{"compound": "K2UO2(C2O4)(SO4)·3H2O", "space_group": "P-1", "method": "r2SCAN+U shifted to the HSE06 gap", "direct absorption onset at α = 1 μm⁻¹ [eV]": 4.10, "theoretical blueshift of the absorption onset from the bandgap [eV]": 0.35, "direct absorption onset at α = 10 μm⁻¹ [eV]": 4.17, "absorption coefficient at 589 nm from direct transitions [per μm]": 0.00, "ideal PCE at 0.5 μm absorber thickness (direct transitions only) [%]": 0.1}
{"compound": "Y2Rh2Cu", "space_group": "C2/c", "method": "DFT-r2SCAN", "Cu NQCC (absolute value) [MHz]": 20.4, "highest Cu NQR frequency [MHz]": 10.7}
{"compound": "K2SrBe2Cl8", "space_group": "R-3m", "method": "DFT-r2SCAN", "convex hull distance ΔE_hull [meV per atom]": 19, "cohesive energy Ec [eV/atom]": 3.78, "density [g/cm3]": 2.43}
{"compound": "β-CaCu", "method": "DFT-r2SCAN", "PDOS(EF) of calcium 3d orbitals per eV per atom of Ca": 0.43, "PDOS(EF) of copper 3d orbitals per eV per atom of Cu": 0.054}
{"compound": "C12H12N6O4", "space_group": "P-1", "method": "r2SCAN+rVV10", "minimum carbon–hydrogen bond distance d_min [angstrom]": 1.08, "dNN(N–N) [angstrom]": 1.14, "minimum carbon–oxygen bond distance d_min [angstrom]": 1.21, "dNN(C–C) [angstrom]": 1.38}
{"compound": "BaRh2Sn", "space_group": "P63/mmc", "method": "DFT-r2SCAN", "ε2 at 0.5 eV excluding the intraband (Drude) term": 34, "ε2 at 0.75 eV excluding the intraband (Drude) term": 33, "ε2 at 1 eV excluding the intraband (Drude) term": 27, "ε2 at 1.25 eV excluding the intraband (Drude) term": 15, "ε2 at 1.5 eV excluding the intraband (Drude) term": 15, "ε2 at 2 eV excluding the intraband (Drude) term": 12}
{"compound": "La3Ru2Al3", "space_group": "C2/m", "method": "DFT-r2SCAN", "real part of the relative permittivity at 633 nm": 0.05, "imaginary relative permittivity (2nk) at 633 nm": 23}
{"compound": "CdRhPuO6", "space_group": "P-31c", "method": "r2SCAN+U", "mean Cd Bader volume [Å3]": 14.2, "mean Rh Bader volume [Å3]": 11.3, "mean Pu Bader volume [Å3]": 13.3, "mean O Bader volume [Å3]": 12.9}
{"compound": "Rb3La3NpO8", "space_group": "R-3m", "method": "r2SCAN+U", "minimum neptunium–oxygen bond distance d_min [angstrom]": 2.27, "minimum lanthanum–oxygen bond distance d_min [angstrom]": 2.43, "minimum rubidium–oxygen bond distance d_min [angstrom]": 3.00}
{"compound": "Cu2ZnAl", "space_group": "Pmm2", "method": "DFT-r2SCAN", "remark": "metallic, and in good metals electrons carry most of the heat", "Pugh's ductility index (B/G)": 2.27, "longitudinal wave velocity [km s⁻¹]": 5.45, "speed of sound (transverse waves) [km s⁻¹]": 2.87, "average sound velocity [km s⁻¹]": 3.21, "Debye temperature [K]": 410, "minimum lattice thermal conductivity [W/(m K)]": 1.1}
{"compound": "hexagonal vanadium disilicide", "method": "DFT-r2SCAN", "K0 [GPa]": 188, "measured": "bulk modulus 167.2 GPa (single crystal, Hill average of measured single-crystal elastic constants)"}
{"compound": "ScMg3Co8", "space_group": "P3m1", "method": "DFT-r2SCAN", "main component Vzz of the EFG tensor at Sc [×10²¹ V/m²]": -0.61, "electric field gradient asymmetry η at the scandium nucleus": 0.00, "Sc NQCC (absolute value) [MHz]": 3.23, "highest Sc NQR frequency [MHz]": 0.693}